{"compound": "Cr₂F₅", "space_group": "Imma, orthorhombic", "method": "r²SCAN+U", "volume per atom [Å^3/atom]": 16, "lab value": "Cr2F5 (C2/c): volume 12.87 Å³/atom (diffraction)"}